{"compound": "ScIr3B", "space_group": "Pm-3m", "system": "compare: mixture", "method": "RPBE", "volume V from the Hammer–Hansen–Nørskov functional (RPBE) [Å³/atom]": 14.44, "RPBE enthalpy of formation ΔHf at 0 K [eV atom⁻¹]": -0.642, "lab value": "volume 12.79 Å³/atom (diffraction)"}
{"compound": "Zn2PdNb", "space_group": "Fm-3m", "system": "compare: mixture", "method": "RPBE", "volume V from the Hammer–Hansen–Nørskov functional (RPBE) [Å³/atom]": 15.71, "RPBE enthalpy of formation ΔHf at 0 K [eV atom⁻¹]": -0.102, "maximum local magnetic moment (RPBE) [μ_B]": 0.38}
{"compound": "PdLiF2", "space_group": "R-3m", "system": "compare: mixture", "method": "RPBE", "volume V from the Hammer–Hansen–Nørskov functional (RPBE) [Å³/atom]": 11.87, "RPBE enthalpy of formation ΔHf at 0 K [eV atom⁻¹]": -1.831}
{"compound": "NiSi4", "space_group": "P-3m1", "system": "compare: mixture", "method": "RPBE", "volume V from the Hammer–Hansen–Nørskov functional (RPBE) [Å³/atom]": 17.79, "RPBE enthalpy of formation ΔHf at 0 K [eV atom⁻¹]": -0.083}